{"formula": "pyrite-type ZnSe₂", "sg": "Pa3̄", "case": "gap: HSE06, wavelength: 589, thickness: 500", "xc": "an independent-particle absorption spectrum (r2SCAN, shifted to HSE06's gap)", "computed height of the onset of absorption above the band gap [eV]": 0.47, "refractive index at 589 nm": 3.63, "birefringence at 589 nm": 0.000}
{"formula": "rhombohedral LaAgO₂", "sg": "R3̄m", "xc": "HSE06", "computed band gap [eV]": 4.21}
{"formula": "hexagonal BaAl(BO₃)F₂", "sg": "P6̄2c", "xc": "r2SCANh, of the electrons alone, at long wavelengths", "birefringence": 0.037, "refractive index": 1.617}
{"formula": "Li6MgAl2", "sg": "Pnnm", "xc": "r2SCAN", "density [g/cm³]": 1.28, "energy above competing phases [meV/atom]": 44, "cohesive energy [eV/atom]": 2.12, "states at Fermi level [per eV per atom]": 0.36}
{"formula": "rhombohedral Sc₃N₂(011̄8)", "sg": "R3̄m", "xc": "r2SCAN", "work function [eV]": 2.58}
{"formula": "MgZn3Se4", "sg": "I-42m", "xc": "a thermal average over PBEsol's bands (fitted to HSE06's)", "electrons' conductivity mass on HSE06's bands [mₑ]": 0.163}
{"formula": "CaFeO2", "sg": "P-421m", "xc": "r2SCAN", "volume [Å³ per atom]": 12.5, "experiment": "CaFeO2 (P4/mmm): volume = 12.69 Å³/atom (diffraction)"}
{"formula": "GaGe2Sb", "sg": "R3m", "xc": "r2SCAN", "magnetic moment [μB per atom]": 0.00}
{"formula": "monoclinic Ag₂NiF₆", "sg": "P2₁/c", "case": "temperature: 300", "xc": "Boltzmann equation in r2SCAN", "remark": "without scattering by electrons or spins", "mean lattice thermal conductivity in r2SCAN at 300 K [W/(m K)]": 1.94, "lattice thermal conductivity in its worst direction at 300 K by the Boltzmann equation in r2SCAN [W/(m K)]": 1.34, "ratio of the best direction's lattice thermal conductivity to the worst's at 300 K by the Boltzmann equation in r2SCAN": 1.80}
{"formula": "tetragonal Co₂Ni₃", "sg": "I4/mmm", "xc": "r2SCAN", "magnetic moment [μB per atom]": 1.18}
{"formula": "WC-type ZrSe", "xc": "r2SCAN, from the Fermi surface", "mean plasma frequency [eV]": 1.07}
{"formula": "MgBe2Te3", "sg": "Cmc21", "xc": "r2SCAN+rVV10", "density [g/cm³]": 4.58, "energy above competing phases [meV/atom]": 34, "cohesive energy [eV/atom]": 3.47}
{"formula": "Zr3Al2O", "sg": "P4132", "xc": "r2SCAN", "bulk modulus [GPa]": 144}
{"formula": "Sn3Te", "sg": "P4/mmm", "xc": "r2SCAN+rVV10", "ratio of the second-greatest to the greatest of the three principal plasma energies": 0.92, "share of sunlight that a flat surface absorbs [%]": 24, "transmittance of daylight through a film 10 nm thick [%]": 12, "plasmonic quality −ε1/ε2 at 1064 nm": 0.24, "reflectance at 1064 nm [%]": 69, "contrast of the reflectance between polarisations at 1064 nm [points]": 2}
{"formula": "orthorhombic LuAlO₃", "sg": "Pnma", "case": "temperature: 350", "xc": "r2SCAN", "lattice thermal conductivity along c at 350 K by the Boltzmann equation in r2SCAN [W/(m K)]": 9.48}
{"formula": "CTGS (Ca₃Ga₃TaSi₂O₁₄)", "xc": "r2SCAN", "electronic permittivity by r2SCAN": 3.28}
{"formula": "tetragonal LaCo₂B₂", "sg": "I4/mmm", "xc": "r2SCAN", "width of the hyperbolic range of photon energy [eV]": 0.00, "chroma C*": 7, "lightness L*": 74, "redness a*": 1, "yellowness b*": 7, "least plasma energy over polarisations [eV]": 3.58}
{"formula": "monoclinic Ag₂In", "sg": "C2/c", "xc": "r2SCAN", "volume [Å³ per atom]": 18.9}
{"formula": "Sr3Pd3Sn", "sg": "Cmcm", "xc": "Meep, on r2SCAN+rVV10", "wire-grid extinction ratio at 365 nm [dB]": 16.2, "wire-grid transmittance at 365 nm [%]": 61}
{"formula": "trigonal LiHfSe₂", "sg": "P3̄m1", "xc": "r2SCAN, from the Fermi surface", "mean plasma frequency [eV]": 4.28}
{"formula": "orthorhombic CrOF", "sg": "Pmmn", "xc": "r2SCAN+rVV10", "shear modulus [GPa]": 62, "Young's modulus [GPa]": 148}
{"formula": "NiV2Te2O10", "sg": "P-1", "xc": "Boltzmann equation in the hybrid HSE06", "remark": "without scattering by spins", "ratio of the best direction's lattice thermal conductivity to the worst's at 300 K by the Boltzmann equation in HSE06": 1.71, "lattice thermal conductivity in its worst direction at 300 K by the Boltzmann equation in HSE06 [W/(m K)]": 1.86, "mean lattice thermal conductivity at 300 K by the Boltzmann equation in HSE06 [W/(m K)]": 2.70}
{"formula": "AcFeO3", "sg": "Pm-3m", "case": "(221) surface", "xc": "r2SCAN+U", "surface energy [J/m²]": 1.54}
{"formula": "monoclinic Ba₇Cu₅", "sg": "C2/m", "xc": "r2SCAN", "London penetration depth without defects in r2SCAN, with any correction for spin-orbit coupling [nm]": 118, "coherence length without defects in r2SCAN, with any correction for spin-orbit coupling [nm]": 605, "product of λ and the phonons' mean square energy [meV²]": 22.9, "logarithmic mean energy of the phonons that couple in r2SCAN, with any correction for spin-orbit coupling [meV]": 5.3}